| Compound | Symmetry | Case | measured | Method | Remark | Result |
|---|---|---|---|---|---|---|
| Pt3S8 | R-3 | - | - | HSE06 | - | electronic DOS in a window of about ±0.4 eV centered on the Fermi energy 0.324 states/eV per atom |
| LaAs2O4I | P4/mmm, no. 123 | - | - | LDA | - | electronic DOS in a window of about ±0.2 eV centered on the Fermi energy 0.051 states/eV per atom |
| YRuIr | Imma, no. 74 | -1.5% biaxial strain in the (001) plane | - | PBEsol | - | min. optical phonon freq. at Γ (imag. as negative) 77.10 cm^-1 |
| Sc2MnNi2Sn | P-3m1, no. 164 | - | - | PBEsol | - | aggregate shear-wave velocity V_S 2.344 km/s; Debye temperature from elastic constants 312.8 K |
| SrVF6 | R-3m, no. 166 | on the lattice of BaVF6 | - | HSE06 | - | largest atomic spin magnetic moment 0.843 μB |
| Pb4GeSe3Te2 | R3m | on the lattice of Pb4SnSe3Te2 | - | r2SCAN | doubtful: the cells may differ in a second way, such as a distortion that only some of them made, so their differences needn't come from the stated change; without LO-TO splitting | highest Γ-point phonon frequency 149 cm^-1 |
| Cd4PbS4Se | R3m | - | - | r2SCAN | - | mean atomic volume 27.8 Å³/atom |
| MgSnCl6 | R-3, no. 148 | - | - | PBEsol | - | mean atomic volume 23.4 Å³/atom |
| CaGa2 | P6_3/mmc, no. 194 | - | - | BLYP | - | calculated energy band gap 0.00 eV |
| RbCdSbBr3Cl3 | P1, no. 1 | +1.6% uniaxial strain along [100] | - | r²SCAN0+SOC | - | calculated lowest direct bandgap 4.540 eV |
| La4Al2O | I4/mmm, no. 139 | - | - | SevenNet-0 (machine-learned potential) | - | shear modulus (VRH average) 12.51 GPa; Young's modulus (Voigt–Reuss–Hill average) 34.95 GPa; elastic stiffness c11 111.2 GPa; elastic stiffness c12 55.21 GPa; elastic stiffness c13 35.89 GPa; elastic stiffness c33 63.65 GPa |
| Cd2HfSnO6 | R3, no. 146 | - | - | BEEF-vdW | - | formation enthalpy -2.02 eV atom⁻¹ |
| IrRhCdIn | F-43m, no. 216 | - | - | LDA+SOC | - | elastic stiffness c44 111.7 GPa; isotropic Poisson ratio (VRH) 0.340; polycrystalline P-wave velocity 4.636 km/s; aggregate shear-wave velocity V_S 2.283 km/s; Debye temperature from elastic constants 304.5 K |
| KTlGe | P-6m2 | - | - | r²SCAN+rVV10 | - | formation enthalpy -0.07 eV atom⁻¹ |
| ScPtCu | I4mm, no. 107 | - | - | PET-OMat-S (machine-learned potential) | - | elastic stiffness c44 44.31 GPa; isotropic Poisson ratio (VRH) 0.362 |
| LaMg2Ag4 | I4/mmm, no. 139 | on the lattice of SrMg2Ag4 | - | r2SCAN | - | ρ_ph(300 K) in the ab plane 22.18 μΩ cm; phonon resistivity ρ_ph parallel to c at T = 300 K 19.17 μΩ cm; total EPC strength λ 0.443; electron mean free path (EMFP) at 300 K 7.031 nm |
| VGeSb | I4mm | - | - | HSEsol | without LO-TO splitting | highest Γ-point phonon frequency 260 cm^-1 |
| SrNbNO2 | I4cm, no. 108 | +1% uniaxial strain along [110], other dimensions held | - | r2SCAN | - | min. optical phonon freq. at Γ (imag. as negative) 57.20 cm^-1 |
| NaBeP | P4/nmm | - | - | r2SCAN | - | direction-averaged optical dielectric constant 6.659; orientationally averaged refractive index in the long-wavelength limit 2.580 |
| TiNI | P4/nmm | - | TiNI (Pmmn): volume = 20.68 Å³/atom (diffraction) | rVV10 | - | mean atomic volume 20.1 Å³/atom |
| YTl2BiSe2S2 | P2/m, no. 10 | - | - | LAK | - | formation enthalpy -1.10 eV atom⁻¹ |
| chalcopyrite CdSnSb2 | - | +1.2% biaxial strain in the (100) plane | - | r²SCAN+rVV10 | - | calculated energy band gap 0.00 eV |
| Au2Ga2Te3Se | C2, no. 5 | - | - | PBEsol | - | shear modulus (VRH average) 20.00 GPa; Young's modulus (Voigt–Reuss–Hill average) 53.73 GPa; highest phonon frequency at q = 0 for the cell used in the calculation 213.2 cm^-1; isotropic Poisson ratio (VRH) 0.343; polycrystalline P-wave velocity 3.375 km/s; aggregate shear-wave velocity V_S 1.650 km/s |
| Ta2Nb5 | R-3m, no. 166 | - | - | MACE-MPA-0 (machine-learned potential) | - | min. optical phonon freq. at Γ (imag. as negative) 86.35 cm^-1 |